First-principles data

WTiSi2 [No. 26] (+2% [001] uniaxial strain) was studied in MACE-MPA-0 (machine-learned potential) (remark: doubtful: it relaxed to a cell whose proportions differ from the given one's by over 8%), where its volume per atom equals 14.2 Å^3/atom. Os2Hg2O7 [No. 227] was studied in MACE-MPA-0 (machine-learned potential), where its ΔHf equals -0.92 eV per atom. Within SevenNet-0 (machine-learned potential), RbTiSSe [Pmm2] is found to have a ΔHf of -1.16 eV per atom. Within DFT-PBE, Sn2CdZnO4 [No. 6] is found to have a volume per atom of 16.9 Å^3/atom. Within DFT-PBEsol, GeSi3O8 [No. 10] (uniaxially strained by -2.4% along [100], zero transverse strain) is found to have a hole conductivity effective mass (directional harmonic mean) of 1.232 m0, an E(ε) − E(0) of 6.456 meV atom⁻¹ and a uniaxial stress σ (positive in tension) of -9.904 GPa. cubic perovskite cesium thallium trichloride [No. 225] (-3% [111] uniaxial strain) was studied in PBEsol+D3, where its hole conductivity effective mass (directional harmonic mean) equals 0.494 m0. Au4V2O7 [No. 164] was studied in DFT-r2SCAN, where its volume per atom equals 13.6 Å^3/atom. Within DFT-PBEsol, BaSrAsI [R3m] is found to have a ΔHf of -1.53 eV per atom. Experimentally, unstrained WSi2 (I4/mmm) has a volume of 13.48 Å³/atom (diffraction). tetragonal WSi2 [I4/mmm] (+2% uniaxial strain along [001]) was studied in PET-OMat-S (machine-learned potential), where its volume per atom equals 13.8 Å^3/atom. Within DFT-PBE, K5AuCO [R3m] (remark: doubtful) is found to have a volume per atom of 34.8 Å^3/atom. Within DFT-r2SCAN, MgHg2Te3 [No. 119] (-2.4% [110] uniaxial strain) is found to have an E(ε) − E(0) of 1.390 meV atom⁻¹ and a uniaxial stress σ (positive in tension) of -0.513 GPa. Pt2Ni2GeSi3 [No. 6] (under biaxial strain of +2% in the (100) plane, other dimensions fixed) was studied in DFT-PBE, where its avg. NN distance rNN equals 2.375 angstrom, its shortest center-to-vertex distance in the Pt coordination polyhedron equals 2.379 angstrom and its distance from platinum to the furthest atom in its first coordination sphere equals 3.017 angstrom. FePt2Mn [No. 47] (-1% [010] uniaxial strain) was studied in DFT-PBEsol, where its lattice constant a equals 2.735 angstrom, its unit-cell parameter b equals 3.627 angstrom, its c equals 5.465 angstrom, its density equals 15.34 g/cm3, its avg. NN distance rNN equals 2.647 angstrom and its shortest center-to-vertex distance in the Pt coordination polyhedron equals 2.644 angstrom. Within PBE0, ScAu2FeO4 [C2/m] (+1% biaxial strain in the (001) plane, other dimensions held) is found to have a calculated electronic band gap of 2.10 eV. Within DFT-r2SCAN, MgCdZn4O6 [No. 10] (+1.6% (001) biaxial strain) is found to have a volume per atom of 10.5 Å^3/atom. Within EAM (force field), CuAl3 [P4/mmm] is found to have a Debye temperature derived from elastic moduli of 401.7 K. Pd3Ni3GeSi2 [Pm] (-3% uniaxial strain along [100]) was studied in DFT (LDA), where its electronic density of states near the Fermi level (within about 0.2 eV) equals 0.251 states/eV per atom. K3LiZn2S4 [No. 44] (under 5 GPa pressure) was studied in DFT-PBEsol, where its electron band mass equals 0.27 m0. Ti3C2 MXene [No. 194] was studied in TPSS (remark: doubtful), where its electronic density of states near the Fermi level (within about 0.2 eV) equals 0.281 states/eV per atom. Gd3Al3B2Si [No. 194] was studied in PBE+U, where its magnetic moment equals 0.00 μ_B/atom. In the lab, GaBO3 (R-3c) shows a volume of 8.53 Å³/atom (100 K, diffraction). calcite-type gallium borate was studied in DFT-PBE, where its volume per atom equals 8.9 Å^3/atom. Hf7ZrC8 [C2/m] (at 5 GPa) was studied in optB86b-vdW, where its electronic density of states near the Fermi level (within about 0.4 eV) equals 0.142 states/eV per atom. Ga2Al3P4As [No. 160] was studied in DFT-PBEsol, where its wavenumber of the lowest-lying optical phonon at the Brillouin zone centre (negative if imaginary) equals 54.83 cm^-1, its average high-frequency dielectric constant equals 9.527, its directionally averaged long-wavelength refractive index equals 3.087 and its optical anisotropy Δn (ne − no) equals -0.004. GaInSb2 [No. 12] was studied in DFT-PBE, where its volume per atom equals 26.1 Å^3/atom.